Relaxed structures from a DFT study of interstitial Ar in HfO2 (P21/c)

They can include metastable forms and reference structures, such as a clean host or a free molecule. Learned potentials proposed many of the starting structures, and made any amorphous part.

A periodic cell (ArHf24O48, charge -1, net moment 1 μB), relaxed in HSE06:
73
Lattice="5.9776 -5.1817 -5.2301 5.9776 5.1817 -5.2301 3.3847 0 10.4407" pbc="T T T"
O 8.426 0.769 -7.051
Hf 10.173 -0.221 -6.742
Hf 7.343 2.363 -6.374
Hf 7.281 -2.785 -6.302
O 9.028 -1.76 -6.032
O 10.865 1.23 -5.327
O 6.186 -1.202 -5.175
O 6.29 3.865 -5.167
O 11.311 -1.249 -5.083
O 8.09 1.638 -4.542
O 7.788 -3.13 -4.279
Hf 9.758 2.737 -4.152
Hf 9.715 -2.306 -4.12
Hf 6.88 0.231 -3.768
Hf 12.008 0.204 -3.703
O 8.653 -0.761 -3.44
O 8.332 3.76 -3.032
O 5.342 1.331 -2.812
O 5.244 -3.84 -2.687
O 10.444 1.343 -2.744
O 5.84 -1.344 -2.566
O 10.893 -1.322 -2.49
O 5.71 3.841 -2.458
O 2.537 0.912 -1.878
O 7.643 0.907 -1.851
O 7.599 -4.337 -1.778
O 12.729 0.873 -1.804
Hf 4.305 -0.213 -1.668
Hf 9.333 -0.193 -1.523
Hf 14.464 -0.213 -1.524
Hf 6.434 -2.813 -1.1
Hf 6.521 2.419 -1.115
O 3.175 -1.914 -1.011
O 8.166 -1.721 -0.839
O 8.094 3.594 -0.578
O 5.038 1.3 -0.223
O 9.992 1.278 -0.144
O 5.389 -1.267 0.069
O 10.462 -1.256 0.097
Ar 3.057 0.076 0.486
O 7.192 -3.467 0.798
O 7.255 1.702 0.803
O 12.284 1.751 0.799
Hf 8.905 -2.385 1.065
Hf 8.93 2.829 1.12
Hf 6.04 0.233 1.468
Hf 11.133 0.2 1.494
Hf 0.806 0.172 1.598
O 7.73 -0.871 1.773
O 12.813 -0.878 1.786
O 7.716 4.29 1.879
O 4.422 1.35 2.444
O 9.545 -3.857 2.477
O 9.564 1.328 2.477
O 4.904 -1.305 2.673
O 10.021 -1.347 2.699
O 10.071 3.865 2.691
O 6.74 0.878 3.38
Hf 3.31 -0.282 3.698
Hf 8.467 -0.198 3.667
Hf 5.587 -2.787 4.116
Hf 5.569 2.369 4.115
O 7.3 -1.727 4.376
O 7.286 3.479 4.41
O 9.079 -3.908 5.081
O 4.011 1.257 5.094
O 9.116 1.271 5.058
O 4.514 -1.253 5.307
O 6.329 1.741 5.984
Hf 8.06 -2.393 6.273
Hf 8.06 2.847 6.266
Hf 5.159 0.25 6.715
O 6.906 -0.826 6.934

A periodic cell (ArHf24O48, charge -2), relaxed in HSE06 with forces of up to 0.16 eV/Å left:
73
Lattice="5.9776 -5.1817 -5.2301 5.9776 5.1817 -5.2301 3.3847 0 10.4407" pbc="T T T"
O 8.616 0.938 -7.169
Hf 10.289 -0.214 -6.907
Hf 7.352 -2.838 -6.362
O 9.16 -1.922 -6.219
Hf 7.239 2.264 -6.21
O 11.049 1.273 -5.465
O 11.381 -1.301 -5.155
O 6.185 3.967 -5.166
O 6.256 -1.402 -5.118
Ar 9.048 0.111 -4.76
O 8.111 -3.56 -4.535
O 7.756 2.062 -4.197
Hf 9.783 -2.456 -4.15
Hf 9.719 2.874 -4.115
Hf 12.03 0.217 -3.772
Hf 6.786 0.209 -3.739
O 8.358 -1.399 -3.066
O 5.379 -3.872 -2.822
O 10.415 1.335 -2.796
O 5.26 1.314 -2.676
O 5.863 3.821 -2.556
O 5.708 -1.351 -2.483
O 10.897 -1.32 -2.547
O 7.663 -4.278 -1.853
O 12.737 0.868 -1.87
O 2.452 0.74 -1.801
O 7.647 0.841 -1.835
Hf 14.465 -0.238 -1.561
Hf 4.194 -0.266 -1.5
Hf 9.309 -0.292 -1.526
Hf 6.53 -2.77 -1.13
Hf 6.455 2.329 -1.112
O 3.047 -1.805 -0.773
O 8.177 3.452 -0.838
O 8.101 -1.595 -0.588
O 4.91 1.199 -0.095
O 10.003 1.254 -0.143
O 10.484 -1.258 0.082
O 5.351 -1.274 0.151
O 12.317 1.708 0.721
O 7.269 -3.489 0.795
O 7.222 1.68 0.776
Hf 8.942 -2.36 1.128
Hf 8.929 2.784 1.073
Hf 0.911 0.21 1.449
Hf 6.064 0.188 1.546
Hf 11.149 0.241 1.501
O 12.878 -0.827 1.72
O 2.694 -0.763 1.794
O 7.723 4.278 1.77
O 7.746 -0.909 1.896
O 9.568 -3.872 2.481
O 4.484 1.329 2.488
O 9.545 1.295 2.479
O 4.929 -1.334 2.74
O 10.114 -1.346 2.698
O 10.007 3.792 2.693
O 6.774 0.88 3.421
Hf 3.366 -0.207 3.71
Hf 8.569 -0.206 3.741
Hf 5.603 -2.824 4.104
Hf 5.601 2.371 4.132
O 7.302 -1.708 4.419
O 7.277 3.472 4.397
O 9.124 -3.943 5.056
O 4.003 1.258 5.086
O 8.835 1.303 5.174
O 4.5 -1.268 5.325
O 6.247 1.772 6.072
Hf 8.048 -2.368 6.276
Hf 8.052 2.792 6.303
Hf 5.149 0.18 6.741
O 6.831 -0.899 7.028

A periodic cell (ArHf24O48, charge +2), relaxed in DD-RSH-CAM with forces of up to 0.17 eV/Å left:
73
Lattice="5.9776 -5.1817 -5.2301 5.9776 5.1817 -5.2301 3.3847 0 10.4407" pbc="T T T"
O 8.425 0.796 -7.022
Hf 10.137 -0.264 -6.772
Hf 7.367 2.396 -6.357
Hf 7.281 -2.778 -6.344
O 9.021 -1.777 -6.079
O 10.942 1.178 -5.399
O 6.179 -1.199 -5.185
O 11.285 -1.302 -5.136
O 6.241 4.012 -5.131
O 7.875 -3.31 -4.408
O 8.094 1.856 -4.407
Hf 9.983 2.538 -4.302
Hf 9.729 -2.35 -4.163
Hf 6.529 -4.798 -3.723
Hf 12.066 0.13 -3.736
Hf 6.894 0.24 -3.746
O 8.646 -0.777 -3.504
O 10.5 1.278 -2.791
O 5.327 1.37 -2.76
O 5.186 -3.758 -2.725
O 5.826 -1.307 -2.596
O 10.907 -1.342 -2.537
O 5.745 3.907 -2.534
O 7.648 -4.332 -2.003
O 12.754 0.883 -1.867
O 8.335 3.325 -1.886
O 2.49 0.831 -1.777
O 7.564 0.787 -1.818
Hf 4.28 -0.221 -1.614
Hf 9.337 -0.189 -1.569
Hf 14.46 -0.197 -1.57
Hf 6.528 -2.781 -1.163
Hf 6.431 2.37 -1.139
O 3.214 -1.893 -1.004
O 8.231 -1.766 -0.883
O 7.942 3.823 -0.592
O 4.9 1.234 -0.152
O 9.969 1.308 -0.193
O 5.433 -1.302 0.031
O 10.47 -1.22 0.073
O 7.224 -3.499 0.711
O 7.245 1.731 0.702
O 12.239 1.789 0.755
Ar 2.893 -0.374 0.983
Hf 8.914 -2.361 1.057
Hf 8.973 2.775 1.11
Hf 6.069 0.231 1.459
Hf 11.14 0.214 1.473
O 12.864 -0.822 1.744
O 7.737 -0.864 1.759
O 7.759 4.255 1.824
O 9.565 -3.84 2.474
O 4.432 1.339 2.472
O 9.58 1.339 2.461
O 4.85 -1.308 2.598
O 10.025 -1.322 2.672
O 10.074 3.849 2.69
O 6.76 0.916 3.336
Hf 8.487 -0.174 3.652
Hf 3.469 -0.077 3.728
Hf 5.577 -2.786 4.067
Hf 5.623 2.433 4.113
O 7.247 -1.656 4.361
O 7.327 3.479 4.398
O 9.015 -3.858 5.073
O 4.058 1.296 5.113
O 9.177 1.313 5.077
O 4.446 -1.231 5.274
O 6.327 1.766 6.011
Hf 7.974 -2.282 6.229
Hf 8.052 2.813 6.26
Hf 5.159 0.251 6.747
O 6.888 -0.77 6.958

A periodic cell (ArHf24O48, charge +1, net moment 1 μB), relaxed in DD-RSH-CAM with forces of up to 0.16 eV/Å left:
73
Lattice="5.9776 -5.1817 -5.2301 5.9776 5.1817 -5.2301 3.3847 0 10.4407" pbc="T T T"
O 8.418 0.782 -7.059
Hf 10.133 -0.239 -6.74
Hf 7.35 2.372 -6.379
Hf 7.278 -2.775 -6.304
O 9.016 -1.754 -6.031
O 10.898 1.219 -5.347
O 6.183 -1.206 -5.167
O 11.302 -1.267 -5.099
O 6.254 3.957 -5.094
O 8.111 1.685 -4.529
O 7.842 -3.23 -4.332
Hf 9.864 2.621 -4.224
Hf 9.728 -2.329 -4.121
Hf 6.892 0.238 -3.755
Hf 12.042 0.168 -3.714
Hf 6.652 -4.906 -3.617
O 8.636 -0.789 -3.443
O 8.279 3.786 -2.945
O 5.339 1.339 -2.776
O 10.476 1.314 -2.767
O 5.234 -3.818 -2.705
O 5.83 -1.326 -2.565
O 10.897 -1.333 -2.504
O 5.703 3.88 -2.478
O 7.64 -4.304 -1.89
O 7.638 0.916 -1.863
O 2.517 0.877 -1.805
O 12.748 0.873 -1.833
Hf 4.29 -0.226 -1.64
Hf 9.333 -0.189 -1.541
Hf 14.462 -0.212 -1.538
Hf 6.483 -2.784 -1.107
Hf 6.453 2.391 -1.1
O 3.202 -1.932 -1.034
O 8.175 -1.707 -0.827
O 8.115 3.551 -0.738
O 4.96 1.268 -0.174
O 9.998 1.288 -0.169
O 5.405 -1.294 0.067
O 10.459 -1.245 0.092
Ar 3.031 -0.116 0.637
O 7.213 -3.485 0.756
O 7.229 1.711 0.768
O 12.277 1.761 0.773
Hf 8.908 -2.368 1.078
Hf 8.93 2.801 1.081
Hf 6.042 0.226 1.49
Hf 11.134 0.208 1.479
O 7.72 -0.872 1.79
O 12.846 -0.853 1.766
O 7.747 4.286 1.832
O 9.558 -3.842 2.502
O 4.417 1.333 2.477
O 9.567 1.339 2.456
O 4.852 -1.315 2.663
O 10.021 -1.332 2.694
O 10.059 3.862 2.708
O 6.741 0.887 3.374
Hf 8.477 -0.182 3.665
Hf 3.399 -0.2 3.772
Hf 5.596 -2.794 4.1
Hf 5.588 2.396 4.123
O 7.286 -1.7 4.38
O 7.31 3.466 4.409
O 9.067 -3.915 5.119
O 4.024 1.278 5.121
O 9.145 1.295 5.069
O 4.495 -1.233 5.319
O 6.319 1.746 6.006
Hf 8.015 -2.336 6.257
Hf 8.038 2.805 6.274
Hf 5.152 0.246 6.757
O 6.898 -0.796 6.957

A periodic cell (ArHf24O48), relaxed in DD-RSH-CAM with forces of up to 0.26 eV/Å left:
73
Lattice="5.9776 -5.1817 -5.2301 5.9776 5.1817 -5.2301 3.3847 0 10.4407" pbc="T T T"
O 8.432 0.784 -7.062
Hf 10.152 -0.223 -6.732
Hf 7.347 2.36 -6.369
Hf 7.278 -2.776 -6.309
O 9.016 -1.75 -6.021
O 10.873 1.236 -5.338
O 6.183 -1.21 -5.17
O 11.299 -1.247 -5.09
O 6.239 3.928 -5.1
O 8.089 1.66 -4.534
O 7.812 -3.181 -4.294
Hf 9.723 -2.307 -4.118
Hf 9.762 2.728 -4.149
Hf 6.891 0.23 -3.763
Hf 12.012 0.197 -3.707
Hf 6.757 -4.988 -3.592
O 8.64 -0.78 -3.433
O 8.31 3.857 -3.045
O 5.346 1.325 -2.812
O 10.451 1.341 -2.755
O 5.271 -3.857 -2.708
O 5.828 -1.345 -2.564
O 10.883 -1.323 -2.493
O 5.7 3.866 -2.473
O 2.535 0.922 -1.874
O 7.652 0.925 -1.869
O 7.639 -4.304 -1.848
O 12.731 0.879 -1.82
Hf 4.308 -0.214 -1.678
Hf 9.328 -0.191 -1.527
Hf 14.444 -0.216 -1.526
Hf 6.444 -2.799 -1.09
Hf 6.522 2.422 -1.113
O 3.17 -1.907 -1.004
O 8.155 -1.707 -0.824
O 8.092 3.601 -0.58
O 5.048 1.294 -0.229
O 10.005 1.274 -0.149
O 5.384 -1.282 0.074
O 10.455 -1.261 0.096
Ar 3.09 0.061 0.475
O 7.206 -3.489 0.766
O 7.263 1.692 0.78
O 12.295 1.737 0.784
Hf 8.904 -2.385 1.066
Hf 8.92 2.819 1.122
Hf 6.053 0.234 1.466
Hf 11.136 0.197 1.486
O 7.724 -0.885 1.789
O 12.834 -0.878 1.778
O 7.711 4.28 1.885
O 4.433 1.343 2.44
O 9.55 -3.854 2.485
O 9.577 1.324 2.473
O 4.879 -1.312 2.68
O 10.021 -1.344 2.698
O 10.053 3.863 2.717
O 6.746 0.881 3.367
Hf 3.333 -0.282 3.727
Hf 8.467 -0.195 3.663
Hf 5.592 -2.792 4.117
Hf 5.571 2.371 4.107
O 7.299 -1.723 4.386
O 7.288 3.465 4.418
O 9.1 -3.936 5.107
O 4.017 1.254 5.096
O 9.13 1.28 5.058
O 4.506 -1.262 5.325
O 6.319 1.72 5.975
Hf 8.045 -2.381 6.262
Hf 8.024 2.797 6.269
Hf 5.15 0.238 6.731
O 6.897 -0.831 6.949

A periodic cell (ArHf24O48, charge -1, net moment 1 μB), relaxed in DD-RSH-CAM with forces of up to 0.20 eV/Å left:
73
Lattice="5.9776 -5.1817 -5.2301 5.9776 5.1817 -5.2301 3.3847 0 10.4407" pbc="T T T"
O 8.434 0.78 -7.064
Hf 10.173 -0.217 -6.747
Hf 7.343 2.362 -6.371
Hf 7.285 -2.779 -6.302
O 9.024 -1.747 -6.023
O 10.874 1.231 -5.329
O 6.177 -1.202 -5.171
O 6.274 3.859 -5.169
O 11.302 -1.248 -5.08
O 8.095 1.631 -4.549
O 7.796 -3.131 -4.293
Hf 9.755 2.729 -4.15
Hf 9.714 -2.301 -4.119
Hf 6.884 0.229 -3.766
Hf 12.012 0.202 -3.703
O 8.647 -0.768 -3.427
O 8.337 3.764 -3.033
O 5.349 1.324 -2.815
O 5.253 -3.836 -2.687
O 10.454 1.341 -2.747
O 5.831 -1.342 -2.563
O 10.884 -1.319 -2.484
O 5.703 3.839 -2.456
O 2.541 0.915 -1.88
O 7.647 0.915 -1.861
O 7.604 -4.328 -1.786
O 12.734 0.883 -1.817
Hf 4.303 -0.215 -1.669
Hf 9.328 -0.19 -1.522
Hf 14.459 -0.209 -1.527
Hf 6.438 -2.812 -1.098
Hf 6.524 2.421 -1.117
O 3.167 -1.908 -0.996
O 8.16 -1.711 -0.826
O 8.089 3.599 -0.574
O 5.044 1.298 -0.227
O 10.002 1.278 -0.148
O 5.381 -1.271 0.074
O 10.452 -1.258 0.101
Ar 3.063 0.076 0.491
O 7.198 -3.475 0.789
O 7.261 1.691 0.789
O 12.29 1.74 0.786
Hf 8.901 -2.386 1.065
Hf 8.923 2.825 1.116
Hf 6.045 0.232 1.468
Hf 11.137 0.197 1.494
Hf 0.806 0.171 1.597
O 7.724 -0.879 1.785
O 12.808 -0.889 1.796
O 7.711 4.28 1.889
O 4.434 1.352 2.44
O 9.556 -3.858 2.473
O 9.572 1.327 2.472
O 4.894 -1.302 2.677
O 10.011 -1.345 2.702
O 10.059 3.863 2.692
O 6.746 0.888 3.368
Hf 3.302 -0.28 3.699
Hf 8.464 -0.196 3.667
Hf 5.59 -2.785 4.117
Hf 5.574 2.372 4.117
O 7.292 -1.717 4.388
O 7.28 3.489 4.423
O 9.085 -3.902 5.071
O 4.022 1.258 5.093
O 9.124 1.27 5.056
O 4.503 -1.255 5.31
O 6.335 1.729 5.974
Hf 8.057 -2.397 6.27
Hf 8.055 2.841 6.266
Hf 5.163 0.246 6.718
O 6.899 -0.838 6.949

A periodic cell (ArHf24O48, charge -2), relaxed in DD-RSH-CAM:
73
Lattice="5.9776 -5.1817 -5.2301 5.9776 5.1817 -5.2301 3.3847 0 10.4407" pbc="T T T"
O 8.631 0.956 -7.184
Hf 10.288 -0.213 -6.901
Hf 7.35 -2.833 -6.356
O 9.146 -1.907 -6.196
Hf 7.246 2.262 -6.21
O 11.067 1.27 -5.473
O 6.169 3.96 -5.159
O 6.227 -1.397 -5.106
O 11.375 -1.308 -5.149
Ar 9.07 0.126 -4.754
O 8.111 -3.566 -4.539
O 7.762 2.057 -4.213
Hf 9.78 -2.459 -4.148
Hf 9.722 2.876 -4.112
Hf 6.784 0.216 -3.751
Hf 12.035 0.213 -3.772
O 8.367 -1.387 -3.067
O 5.385 -3.885 -2.826
O 10.432 1.34 -2.8
O 5.271 1.309 -2.679
O 5.848 3.822 -2.551
O 5.697 -1.358 -2.482
O 10.887 -1.317 -2.541
O 7.669 -4.27 -1.867
O 7.659 0.857 -1.859
O 12.75 0.886 -1.889
O 2.464 0.758 -1.815
Hf 14.46 -0.24 -1.56
Hf 4.195 -0.264 -1.501
Hf 9.303 -0.293 -1.525
Hf 6.534 -2.772 -1.132
Hf 6.46 2.331 -1.113
O 3.048 -1.788 -0.756
O 8.17 3.463 -0.825
O 8.095 -1.591 -0.585
O 4.92 1.204 -0.1
O 10.014 1.254 -0.146
O 10.468 -1.264 0.088
O 5.345 -1.273 0.156
O 12.324 1.685 0.702
O 7.28 -3.506 0.775
O 7.235 1.663 0.757
Hf 8.936 -2.367 1.128
Hf 8.928 2.782 1.073
Hf 0.913 0.203 1.449
Hf 6.07 0.187 1.546
Hf 11.151 0.234 1.503
O 12.866 -0.843 1.74
O 2.687 -0.774 1.808
O 7.713 4.261 1.786
O 7.741 -0.922 1.909
O 9.579 -3.875 2.479
O 4.492 1.326 2.482
O 9.56 1.289 2.475
O 4.919 -1.327 2.743
O 10.102 -1.348 2.7
O 9.992 3.8 2.693
O 6.782 0.896 3.401
Hf 3.362 -0.203 3.713
Hf 8.567 -0.2 3.744
Hf 5.606 -2.821 4.101
Hf 5.603 2.372 4.131
O 7.29 -1.696 4.44
O 7.26 3.491 4.416
O 9.139 -3.945 5.051
O 4.013 1.258 5.079
O 8.829 1.311 5.172
O 4.49 -1.271 5.33
O 6.249 1.758 6.058
Hf 8.036 -2.381 6.283
Hf 8.041 2.788 6.305
Hf 5.15 0.177 6.74
O 6.827 -0.911 7.041

A periodic cell (ArHf24O48, charge -2, net moment 2 μB), relaxed in DD-RSH-CAM with forces of up to 0.12 eV/Å left:
73
Lattice="5.9776 -5.1817 -5.2301 5.9776 5.1817 -5.2301 3.3847 0 10.4407" pbc="T T T"
O 8.469 0.882 -7.062
Hf 10.196 -0.229 -6.787
Hf 7.342 -2.869 -6.35
Hf 7.296 2.394 -6.362
O 9.025 -1.743 -6.101
O 10.788 1.255 -5.33
O 11.411 -1.246 -5.243
O 6.21 -1.239 -5.089
O 6.173 3.934 -5.148
O 7.983 1.82 -4.465
Hf 9.863 -2.386 -4.234
Hf 9.745 2.814 -4.113
Hf 11.953 0.196 -3.732
Hf 6.916 0.287 -3.747
O 8.849 -0.539 -3.618
Ar 7.573 -2.495 -3.13
O 5.301 1.34 -2.808
O 5.261 -3.874 -2.738
O 10.452 1.395 -2.719
O 11.088 -1.295 -2.588
O 5.75 3.812 -2.576
O 5.591 -1.297 -2.427
O 2.56 1.007 -2.08
O 7.596 0.837 -1.87
O 12.73 0.887 -1.842
O 7.486 -4.498 -1.676
Hf 9.364 -0.259 -1.625
Hf 14.419 -0.199 -1.574
Hf 4.127 -0.171 -1.538
Hf 6.455 2.36 -1.152
Hf 6.35 -2.801 -0.987
O 2.996 -1.674 -0.796
O 8.202 3.363 -0.835
O 8.041 -1.655 -0.719
O 4.945 1.239 -0.198
O 10.007 1.236 -0.132
O 10.455 -1.274 0.101
O 5.284 -1.269 0.167
O 2.291 1.182 0.381
O 7.137 -3.424 0.833
O 7.198 1.707 0.759
O 12.294 1.703 0.768
Hf 8.883 2.785 1.05
Hf 8.859 -2.343 1.072
Hf 0.888 0.143 1.491
Hf 5.983 0.243 1.515
Hf 11.099 0.205 1.488
O 7.758 4.346 1.749
O 7.693 -0.864 1.833
O 12.803 -0.891 1.769
O 2.552 -0.961 1.887
O 9.536 -3.846 2.477
O 4.393 1.259 2.485
O 9.55 1.334 2.46
O 4.908 -1.321 2.734
O 10.004 -1.323 2.705
O 10.023 3.863 2.701
O 6.747 0.905 3.359
Hf 3.31 -0.231 3.712
Hf 8.445 -0.212 3.682
Hf 5.559 -2.804 4.117
Hf 5.5 2.399 4.067
O 7.28 -1.704 4.424
O 7.267 3.487 4.372
O 9.124 1.275 5.043
O 9.127 -3.891 5.106
O 3.946 1.267 5.095
O 4.466 -1.265 5.309
O 6.308 1.693 5.89
Hf 7.989 2.795 6.243
Hf 7.99 -2.361 6.318
Hf 5.103 0.241 6.661
O 6.764 -0.9 6.996
